Simulation summary

- HfTi3AlN3 (P-3m1), +0.5% uniaxial strain along [0001]: CHGNet 0.3.0 (machine-learned potential) energy relative to the unstrained structure 0.106 meV atom⁻¹, σ (uniaxial, tension positive) 0.570 GPa
- 3C-gallium phosphide, pressurized to 4 GPa: GW (G0W0 from PBE) calculated VBM–CBM gap 2.19 eV [expt.: GaP (zinc blende, F-43m) at ambient pressure: band gap = 2.26 eV (indirect)]
- SiO2 (silica) (Pna21), -0.8% axial strain in the [001] direction: PBEsol (remark: without LO-TO splitting) top zone-centre optical mode 1173 cm-1 [expt.: unstrained SiO2 (rutile (stishovite), P42/mnm): highest zone-centre phonon = 967 cm⁻¹ (Raman scattering)]
- C14 TaMn2: r2SCAN average DOS within approximately ±0.4 eV of the Fermi level 0.882 states/eV per atom, spin polarization near E_F 26.29 %, maximum local spin moment 1.558 μB
- GaAlNP (Pmc21), (001) biaxial strain, ε = +1.5%: PBEsol V/N 15.4 Å^3/atom
- HfTiO4 (Pmmn), at 4 GPa: PBEsol unit cell dimension a 3.434 Å, unit-cell parameter b 3.466 Å, unit cell dimension c 10.12 Å, mass per unit volume 8.008 g/cm³, mean nearest-neighbour (NN) spacing 1.973 Å, min. O–1NN distance 1.936 Å [expt.: HfTiO4 (Pbcn) at ambient pressure: density = 7.21 g/cm³]
- Be2Pd3 (Fmmm): r2SCAN mass per unit volume 9.401 g/cm³, mean nearest-neighbour (NN) spacing 2.388 Å, unit cell dimension a 3.928 Å, unit-cell parameter b 3.933 Å, unit cell dimension c 15.43 Å, average distance from the Be site to its 12 nearest neighbors 2.538 Å
- TaWMoS6, sheet, +2.4% biaxial strain in its plane: PBEsol lowest optical-branch frequency at the BZ center (negative for an imaginary mode) 88.67 cm-1